SevenNet-l3i5 (machine-learned potential) predicts that tetragonal RbNaZnO2 (I4mm, tetragonal) has a softest optical mode frequency at q = 0 (negative if unstable) of -103.7 cm^-1.

LDA+U gives 2H-AuAlO2 a softest optical mode frequency at q = 0 (negative if unstable) of 59.34 cm^-1.

PBEsol gives orthorhombic In3Ga2AlP6 (Pmm2, orthorhombic) a softest optical mode frequency at q = 0 (negative if unstable) of 51.36 cm^-1.

r²SCAN+D3(BJ) gives hexagonal NiO2 (P63mc, hexagonal) (-1.5% biaxial strain in the (0001) plane) a softest optical mode frequency at q = 0 (negative if unstable) of 33.99 cm^-1.

r²SCAN+rVV10 gives CoSn2I6 (C2/m) (on the lattice of CoPb2I6) a softest optical mode frequency at q = 0 (negative if unstable) of 18.30 cm^-1.

PBEsol predicts that orthorhombic Pb2CdSSe2 (Imm2, orthorhombic) has a softest optical mode frequency at q = 0 (negative if unstable) of 12.88 cm^-1.

PBEsol gives tetragonal NbMo5 (P4/mmm, tetragonal) a softest optical mode frequency at q = 0 (negative if unstable) of 106.2 cm^-1, a phonon-limited in-plane resistivity ρab at 300 K of 5.040 uOhm cm, a c-axis electron-phonon resistivity at 300 K of 5.670 uOhm cm, a λe-ph of 0.330 and an electron mean free path (EMFP) at 300 K of 14.71 nm.

HSE06 predicts that tetragonal BaMgIn3 (I-4m2, tetragonal) (+1% biaxial strain in the (001) plane) has a softest optical mode frequency at q = 0 (negative if unstable) of 45.54 cm^-1.

PBEsol predicts that Pb3CdSTe3 (R3m) has a softest optical mode frequency at q = 0 (negative if unstable) of 40.01 cm^-1.

r2SCAN gives tetragonal Ti3Pt2Si (P4/mmm, tetragonal) a softest optical mode frequency at q = 0 (negative if unstable) of 65.98 cm^-1.

PBEsol gives tetragonal YGaO2Se (P4mm, tetragonal) a softest optical mode frequency at q = 0 (negative if unstable) of 116.8 cm^-1.

r²SCAN+D3(BJ) predicts that monoclinic HfS3 (P21/m, monoclinic) (+3% uniaxial strain along [010]) has a softest optical mode frequency at q = 0 (negative if unstable) of 73.50 cm^-1.

PBEsol predicts that triclinic KAgCaSeS (P-1, triclinic) has a softest optical mode frequency at q = 0 (negative if unstable) of 39.17 cm^-1, an average electronic part of the relative permittivity of 4.437 and a mean long-wavelength refractive index of 2.106.

r2SCAN predicts that orthorhombic Be4SO3 (Amm2, orthorhombic) (+2% biaxial strain in the (001) plane, other dimensions held) has a softest optical mode frequency at q = 0 (negative if unstable) of 147.8 cm^-1, an average electronic part of the relative permittivity of 3.615 and a mean long-wavelength refractive index of 1.901.

PBEsol predicts that monoclinic BaTiTa2O8 (C2/m, monoclinic) has a softest optical mode frequency at q = 0 (negative if unstable) of 28.89 cm^-1, an average electronic part of the relative permittivity of 3.948 and a mean long-wavelength refractive index of 1.987.

WC predicts that orthorhombic BiMoN3 (Cmcm, orthorhombic) has a softest optical mode frequency at q = 0 (negative if unstable) of -50.00 cm^-1.

r2SCAN gives monoclinic Sb2SeSTe (Cc, monoclinic) a softest optical mode frequency at q = 0 (negative if unstable) of 28.81 cm^-1.

PBEsol predicts that VAu4 (I4/mmm) has a softest optical mode frequency at q = 0 (negative if unstable) of 46.91 cm^-1.

r2SCAN gives orthorhombic Cu2GeTe3 (Imm2, orthorhombic) a softest optical mode frequency at q = 0 (negative if unstable) of 48.70 cm^-1.

r2SCAN predicts that monoclinic ordered AlSb0.25P0.75 (P21, monoclinic) has a softest optical mode frequency at q = 0 (negative if unstable) of 87.51 cm^-1.

In experiments on TiO2 (I41/amd), the thermal conductivity is 13.9 W/(m K) (film, 345 nm, in the basal plane, 295 K, beam-offset time-domain thermoreflectance) and the thermal conductivity is 4.3 W/(m K) (film, 345 nm, along c, 295 K, time-domain thermoreflectance). In experiments on TiO2 (anatase, I41/amd), the thermal conductivity is 5.7 W/(m K) (300 nm polycrystalline sputtered film, through-thickness, electrical conductivity below 3 S/m, pulsed light heating thermoreflectance). PBEsol gives anatase (TiO2) (-1% biaxial strain in the (100) plane) a softest optical mode frequency at q = 0 (negative if unstable) of 131.3 cm^-1, a κl,avg (300 K) of 10.14 W m-1 K-1, a lattice thermal conductivity perpendicular to the c axis at 300 K of 12.29 W m-1 K-1, a lattice thermal conductivity in the c direction at 300 K of 5.822 W m-1 K-1 and an average κL at 300 K (isotopically pure) of 10.17 W m-1 K-1.

PET-MAD-S 1.6 (machine-learned potential) predicts that trigonal Ti3NbAl2 (P-3m1, trigonal) has a softest optical mode frequency at q = 0 (negative if unstable) of 140.5 cm^-1.

SevenNet-l3i5 (machine-learned potential) predicts that tetragonal LaSc2Zn (P4/mmm, tetragonal) has a softest optical mode frequency at q = 0 (negative if unstable) of 61.79 cm^-1.

PBEsol predicts that Ba3OS2 (P-3m1) has a softest optical mode frequency at q = 0 (negative if unstable) of 55.08 cm^-1.

CHGNet 0.3.0 (machine-learned potential) predicts that MoS3 (Imma) (-2% biaxial strain in the (001) plane) has a softest optical mode frequency at q = 0 (negative if unstable) of -256.1 cm^-1.

HSE06 gives tetragonal AlPd2 (I4/mmm, tetragonal) a softest optical mode frequency at q = 0 (negative if unstable) of 113.6 cm^-1.

PBEsol gives LuAu2GaS4 (I-4) a softest optical mode frequency at q = 0 (negative if unstable) of -37.39 cm^-1.

r2SCAN gives monoclinic ordered In0.75Ga0.25As0.25Sb0.75 (Pm, monoclinic) (on the lattice of In3GaPSb3) a softest optical mode frequency at q = 0 (negative if unstable) of 29.73 cm^-1.

PBEsol predicts that Hg3SnSeTe3 (P4/mmm) (on the lattice of Pb3SnSeTe3) has a softest optical mode frequency at q = 0 (negative if unstable) of -58.38 cm^-1.

PET-OMAD-S (machine-learned potential) gives Ga3BNP3 (Amm2) a softest optical mode frequency at q = 0 (negative if unstable) of 98.75 cm^-1.

PBEsol predicts that NaScSe2 (P-3m1) has a softest optical mode frequency at q = 0 (negative if unstable) of 120.6 cm^-1, a κl,avg (300 K) of 4.351 W m-1 K-1, a lattice thermal conductivity perpendicular to the c axis at 300 K of 5.435 W m-1 K-1, a lattice thermal conductivity in the c direction at 300 K of 2.184 W m-1 K-1 and an average κL at 300 K (isotopically pure) of 4.447 W m-1 K-1.

PBEsol gives orthorhombic TaPd5 (Cmmm, orthorhombic) (+2.4% biaxial strain in the (010) plane) a softest optical mode frequency at q = 0 (negative if unstable) of 92.86 cm^-1.